We ran r2SCAN meta-GGA on GaB2N2P [P3m1] and found that its volumetric mass density is 4.256 g/cm³, its average nearest-neighbour interatomic distance is 1.653 Å, its lattice parameter a is 3.018 Å, its lattice parameter c is 7.437 Å and its mean distance between the gallium site and the 3 closest atoms is 1.905 Å.

When SrCaZnN2 [Cmcm] is calculated with DFT (PBEsol), the volumetric mass density is 4.258 g/cm³, the average nearest-neighbour interatomic distance is 2.069 Å, the lattice parameter a is 5.251 Å, the unit-cell parameter b is 12.59 Å, the lattice parameter c is 5.219 Å and the average distance d_avg from Ca to the 5 nearest atoms is 2.570 Å.

We ran r2SCAN meta-GGA on WRu2 [I4/mmm] and found that its volumetric mass density is 14.87 g/cm³, its average nearest-neighbour interatomic distance is 2.685 Å, its lattice parameter a is 2.727 Å, its lattice parameter c is 11.59 Å and its mean distance between the tungsten site and the 12 closest atoms is 2.751 Å.

We ran DFT (PBEsol) on W7Nb [Pm-3] and found that its volumetric mass density is 17.71 g/cm³, its average nearest-neighbour interatomic distance is 2.597 Å, its lattice parameter a is 5.058 Å and its mean distance between the niobium site and the 12 closest atoms is 2.829 Å.

When Li4Zn4PN3 [P-43m] is calculated with DFT (PBEsol), the volumetric mass density is 4.576 g/cm³, the average nearest-neighbour interatomic distance is 2.180 Å, the lattice parameter a is 5.085 Å, the average distance d_avg from P to the 8 nearest atoms is 2.304 Å and the average distance d_avg from N to the 8 nearest atoms is 2.170 Å.

We ran DFT (PBEsol) on Ge2Si [Fm-3m] and found that its volumetric mass density is 5.024 g/cm³, its average nearest-neighbour interatomic distance is 2.650 Å, its lattice parameter a is 6.120 Å and its mean distance between the germanium site and the 10 closest atoms is 2.896 Å.

When Al2BAs3 [I-4m2] is calculated with DFT (PBEsol), the volumetric mass density is 4.083 g/cm³, the average nearest-neighbour interatomic distance is 2.301 Å, the lattice parameter a is 3.764 Å, the lattice parameter c is 16.62 Å and the mean distance between the arsenic site and the 4 closest atoms is 2.342 Å.

When TiMo2 [P-3m1] is calculated with DFT (PBEsol), the volumetric mass density is 8.659 g/cm³, the average nearest-neighbour interatomic distance is 2.678 Å, the lattice parameter a is 4.381 Å, the lattice parameter c is 2.767 Å and the mean distance between the molybdenum site and the 8 closest atoms is 2.706 Å.

We ran DFT (PBEsol) on NaCl-type scandium monosulphide (+2.4% uniaxial strain along [001]) and found that its volumetric mass density is 3.683 g/cm³, its average nearest-neighbour interatomic distance is 2.567 Å, its distance from scandium to the closest atom in its first coordination shell is 2.567 Å, its largest Sc–ligand distance in the first coordination shell is 2.635 Å and its average transverse strain is -0.265 %. Experiment gives unstrained ScS (Fm-3m) a density of 3.66 g/cm³ (x-ray).

When antiperovskite Sc3InN [Pm-3m] is calculated with DFT (PBEsol), the volumetric mass density is 5.086 g/cm³, the average nearest-neighbour interatomic distance is 2.391 Å, the lattice parameter a is 4.416 Å and the mean distance between the scandium site and the 2 closest atoms is 2.208 Å. In experiments on Sc3InN (Pm-3m), a = 4.45 Å (powder).

We ran DFT (PBEsol) on AuCu2In [P-3m1] and found that its volumetric mass density is 11.56 g/cm³, its average nearest-neighbour interatomic distance is 2.661 Å, its lattice parameter a is 2.971 Å, its lattice parameter c is 8.245 Å and its mean distance between the copper site and the 12 closest atoms is 2.827 Å.

When Ti3NbC4 [Pm-3m] is calculated with DFT (PBEsol), the volumetric mass density is 5.793 g/cm³, the average nearest-neighbour interatomic distance is 2.168 Å, the lattice parameter a is 4.337 Å, the average distance d_avg from Ti to the 6 nearest atoms is 2.168 Å and the average distance d_avg from Nb to the 6 nearest atoms is 2.168 Å.

We ran DFT (PBEsol) on platinum (Pt) and found that its volumetric mass density is 21.64 g/cm³, its average nearest-neighbour interatomic distance is 2.767 Å, its lattice parameter a is 3.913 Å and its mean distance between the platinum site and the 12 closest atoms is 2.767 Å. In experiments on Pt (Fm-3m), the density is 21.4 g/cm³ (at STP) and a = 3.924 Å (cubic).

We ran r2SCAN meta-GGA on A15 Zr3Sn and found that its volumetric mass density is 7.282 g/cm³, its average nearest-neighbour interatomic distance is 2.901 Å, its lattice parameter a is 5.635 Å and its mean distance between the zirconium site and the 14 closest atoms is 3.275 Å. In the lab, it shows a = 5.65 Å (A15, rapidly quenched).

When L12 Pt3Sc [Pm-3m] is calculated with DFT (PBEsol), the volumetric mass density is 16.94 g/cm³, the average nearest-neighbour interatomic distance is 2.795 Å, the lattice parameter a is 3.953 Å and the mean distance between the scandium site and the 12 closest atoms is 2.795 Å. As measured, it has a = 3.958 Å (ordered Cu3Au type).

When ZrPt3 [P63/mmc] is calculated with DFT (PBEsol), the volumetric mass density is 17.57 g/cm³, the average nearest-neighbour interatomic distance is 2.794 Å, the lattice parameter a is 5.655 Å, the lattice parameter c is 4.617 Å and the mean distance between the platinum site and the 12 closest atoms is 2.825 Å.

We ran r2SCAN meta-GGA on SrZn2Sb2 [P-3m1] and found that its volumetric mass density is 5.635 g/cm³, its average nearest-neighbour interatomic distance is 2.832 Å, its lattice parameter a is 4.507 Å, its lattice parameter c is 7.737 Å and its mean distance between the strontium site and the 6 closest atoms is 3.345 Å. In the lab, SrZn2Sb2 (P-3m1) shows a = 4.503, c = 7.721 Å (polycrystal).

When TaNbC [P3m1] (1 + 1 superlattice) is calculated with DFT (PBEsol), the volumetric mass density is 11.54 g/cm³, the average nearest-neighbour interatomic distance is 2.178 Å, the lattice parameter a is 3.103 Å, the lattice parameter c is 4.937 Å, the average distance d_avg from Ta to the 3 nearest atoms is 2.174 Å and the average distance d_avg from Nb to the 3 nearest atoms is 2.185 Å.

We ran DFT (PBEsol) on TiV2B6 [R-3m] and found that its volumetric mass density is 5.020 g/cm³, its average nearest-neighbour interatomic distance is 1.918 Å, its lattice parameter a is 5.185 Å, its lattice parameter c is 9.146 Å, its average distance d_avg from Ti to the 12 nearest atoms is 2.306 Å and its average distance d_avg from V to the 12 nearest atoms is 2.304 Å.

We ran DFT (PBEsol) on Cu3Au-type NbIr3 and found that its volumetric mass density is 19.03 g/cm³, its average nearest-neighbour interatomic distance is 2.744 Å, its lattice parameter a is 3.880 Å and its mean distance between the niobium site and the 12 closest atoms is 2.744 Å. Experimentally, it has a density of 18.8 g/cm³ (L12) and a = 3.89 Å (L1_2).

We ran DFT (PBEsol) on zinc-blende cadmium(II) selenide and found that its volumetric mass density is 5.627 g/cm³, its average nearest-neighbour interatomic distance is 2.637 Å, its lattice parameter a is 6.090 Å and its mean distance between the selenium site and the 4 closest atoms is 2.637 Å. In experiments on CdSe (F-43m), the density is 5.66 g/cm³ (zinc blende) and a = 6.05 Å (cubic, 300 K).

We ran DFT (PBEsol) on tetragonal barium tungsten oxide (remark: doubtful) and found that its volumetric mass density is 6.481 g/cm³. Measurements on it find a density of 6.35 g/cm³ (tetragonal).

We ran DFT (PBEsol) on Cd4TeS3 [P-43m] and found that its volumetric mass density is 5.182 g/cm³, its average nearest-neighbour interatomic distance is 2.576 Å, its lattice parameter a is 5.998 Å, its average distance d_avg from Te to the 4 nearest atoms is 2.746 Å and its average distance d_avg from S to the 4 nearest atoms is 2.551 Å.

When beryllium telluride (BeTe) [F-43m] (+0.8% biaxial strain in the (001) plane) is calculated with DFT (PBEsol), the volumetric mass density is 5.098 g/cm³, the average nearest-neighbour interatomic distance is 2.436 Å, the distance from tellurium to the closest atom in its first coordination shell is 2.436 Å, the largest Te–ligand distance in the first coordination shell is 2.436 Å and the perpendicular strain ε⊥ along the (001) normal is -0.647 %. Measurements on unstrained BeTe (F-43m) find a density of 5.09 g/cm³.

We ran r2SCAN meta-GGA on ZrTiW2N4 [I-4m2] and found that its volumetric mass density is 11.21 g/cm³, its average nearest-neighbour interatomic distance is 2.149 Å, its lattice parameter a is 4.380 Å, its lattice parameter c is 8.693 Å and its mean distance between the tungsten site and the 6 closest atoms is 2.182 Å.

When Cd2HgS3 [P3m1] is calculated with DFT (PBEsol), the volumetric mass density is 5.763 g/cm³, the average nearest-neighbour interatomic distance is 2.531 Å, the lattice parameter a is 4.141 Å, the lattice parameter c is 10.12 Å and the mean distance between the mercury site and the 4 closest atoms is 2.544 Å.

When TiNbC [R3m] is calculated with r2SCAN meta-GGA, the volumetric mass density is 6.186 g/cm³, the average nearest-neighbour interatomic distance is 2.133 Å, the lattice parameter a is 3.114 Å, the lattice parameter c is 14.65 Å and the mean distance between the niobium site and the 3 closest atoms is 2.183 Å.

When fluorite-type PtIn2 is calculated with DFT (PBEsol), the volumetric mass density is 10.89 g/cm³, the average nearest-neighbour interatomic distance is 2.761 Å, the lattice parameter a is 6.375 Å and the mean distance between the indium site and the 4 closest atoms is 2.761 Å. Measurements on it find a density of 10.94 g/cm³ (damiaoite) and a = 6.366 Å (cubic).

We ran r2SCAN meta-GGA on elpasolite Cs2NaSbCl6 and found that its volumetric mass density is 3.326 g/cm³, its average nearest-neighbour interatomic distance is 2.885 Å, its lattice parameter a is 10.76 Å and its mean distance between the sodium site and the 6 closest atoms is 2.734 Å. Measurements on it find a = 10.77 Å (cubic, powder X-ray diffraction).

We ran DFT (PBEsol) on VMo3N4 [P-6m2] and found that its volumetric mass density is 8.610 g/cm³, its average nearest-neighbour interatomic distance is 2.121 Å, its lattice parameter a is 2.814 Å, its lattice parameter c is 11.11 Å and its mean distance between the molybdenum site and the 6 closest atoms is 2.158 Å.

We ran DFT (PBEsol) on CaAl2Ga2 [P-3m1] and found that its volumetric mass density is 3.541 g/cm³, its average nearest-neighbour interatomic distance is 2.682 Å, its lattice parameter a is 4.124 Å, its lattice parameter c is 7.435 Å and its mean distance between the gallium site and the 4 closest atoms is 2.597 Å.

We ran DFT (PBEsol) on Rb2ClF [P4/mmm] and found that its volumetric mass density is 3.142 g/cm³, its average nearest-neighbour interatomic distance is 3.099 Å, its average distance d_avg from Cl to the 6 nearest atoms is 3.099 Å and its average distance d_avg from F to the 6 nearest atoms is 3.099 Å.